Computed values

Tl3SbS4 (space group #217) by r²SCAN+rVV10 => formation enthalpy -0.36 eV atom⁻¹
Sc2S3 (scandium(III) sulfide) (space group #167), (01-12) slab by HSE06, with the vacuum from r²SCAN => ionization potential from the HSE06 hybrid functional 6.33 eV, HSE06 electron affinity 3.75 eV
Ba2NiSn3 (space group #59), (001) slab, no spin by DFT-PBE => workfunction 1.93 eV
Au2Re3Se6 (space group #15), interstitial H by r²SCAN, against HSE06's band edges => donor ionization energy ΔED from the conduction band edge 0.35 eV, EA − EV 1.00 eV, deepest defect level measured from the nearest band edge 0.35 eV
RbCu2I3 (space group Cmcm) by DFT-HSE06 => calculated smallest valence-to-conduction band separation at the same k-point 3.60 eV
ThCuAsP (space group #129) by DFT-r2SCAN => D_calc 8.69 g/cm^3, E_hull (compound itself excluded from the hull) 64 meV/atom, cohesive energy 4.98 eV atom⁻¹, D(EF) 0.30 per eV per atom
Si: the Si(001) surface with 6 O added, structure 4f76a1 by our DFT code (PBEsol) => total energy change from the initial state -6.91 eV
Ca in Al16Ga20N36 by VASP (HSE06 on PBE+U geometries) => Et − Ev 0.9981 eV, log₁₀ of the hole capture coefficient Cp -6.65 cm³/s, DLTS peak position 450 K, radiative electron capture coefficient 0.179 10⁻¹³ cm³/s
HF with O=C(O)C(Cl)Cl at 235 °C and 15000 Pa by B3LYP-D3(BJ) (remark: the pressure is the additive's, beside 1,000 Pa of HF) => helper-assisted transition-state energy on nitride -0.43 eV, energy of the helper-assisted saddle point on oxide 0.23 eV
CsRb2BN2 (space group P63/mmc) by DFT-HSE06 => calculated band gap Eg 2.30 eV
TlTcO4Cl2 (space group #42) by r²SCAN+rVV10 => volume per atom 21.6 A^3/atom
KVTeO5 (space group P21/c), no spin by DFT-r2SCAN => formation enthalpy -1.96 eV atom⁻¹
Hf5GaSn3 (space group #193) by DFT-r2SCAN => volume per atom 20.7 A^3/atom
Pt/Pd/Pt(111) by VASP (RPBE) => d-band centroid -1.90 eV, lowest swap energy with the first subsurface layer 0.03 eV, overpotential η of oxygen reduction 0.603 V
K2CdI2F2 (space group #139), (001) slab by HSE06, with the vacuum from r²SCAN+rVV10 => ionization potential from the HSE06 hybrid functional 6.99 eV, HSE06 electron affinity 3.30 eV
BeGa2O4 (space group #227) by DFT-r2SCAN => volume per atom 9.0 A^3/atom
monoclinic gallium telluride (space group #12) by DFT-HSE06 => calculated smallest valence-to-conduction band separation at the same k-point 1.70 eV; vs experimental value: band gap 1.66 eV (layered, 300 K)
CsYNi4As4 (space group #123) by DFT-r2SCAN => D_calc 6.47 g/cm^3, cohesive energy 4.12 eV atom⁻¹, D(EF) 0.47 per eV per atom
Ca4Bi2Te (space group #9) by r²SCAN+rVV10 => D_calc 5.38 g/cm^3, E_hull (compound itself excluded from the hull) -14 meV/atom, cohesive energy 3.67 eV atom⁻¹
TaCu3Po2Te2 (space group #35) by r²SCAN+D4 => formation enthalpy -0.17 eV atom⁻¹
KCu2S2 (space group #139), (103) slab by DFT-PBE => E_surf 0.24 J m⁻²
UIrSi3 (space group #107) by DFT-r2SCAN => largest atomic magnetic moment 2.37 μB, magnetic polarization J 0.00 T, magnitude of the spin polarisation P at the Fermi energy 0.0 %, magnetic energy difference ΔE = E_other − EFM (lowest-energy other order) -6 meV per magnetic atom; vs experimental value: saturation moment per atom 0.132 μB (single crystal, in a saturating field, along c, 2 K, magnetisation)
CrVO5 (space group #31) by r²SCAN+U => D_calc 3.34 g/cm^3
SrSm2S2F4 (space group #129) by DFT-r2SCAN (remark: 4f levels left out) => calculated smallest valence-to-conduction band separation at the same k-point 0.58 eV
NbIrGe (space group #62), compare: structure by RPBE => volume calculated with the RPBE functional 16.09 A^3/atom, RPBE formation energy -0.508 eV atom⁻¹; vs experimental value: volume 15.52 Å³/atom (diffraction)
NiAs-type scandium monotelluride (space group #194), (10-10) slab by DFT-PBE => workfunction 3.70 eV
Ba3Zn6Si4TeO20 (space group #12) by DFT-HSE06 => calculated smallest valence-to-conduction band separation at the same k-point 4.82 eV
LaThSiI (space group #156) by DFT-r2SCAN => volume per atom 32.0 A^3/atom
surface of H3C–Si(NH)–CH2–Si–OCH3 dimers strained by +1.5% by DFT-PBE => E_strain + E_steric 1.70 eV per dimer, ionization energy (IE) 3.25 eV
CsW2As2 (space group #139) by DFT-r2SCAN => D_calc 8.83 g/cm^3, cohesive energy 4.70 eV atom⁻¹, D(EF) 0.11 per eV per atom
Al4CO4 (space group Cmc21), start: r²SCAN by GW (G0W0 from r²SCAN) => calculated band gap Eg 6.26 eV
Cs2CaMgCl6 (space group #225) by DFT-HSE06 => calculated smallest valence-to-conduction band separation at the same k-point 6.84 eV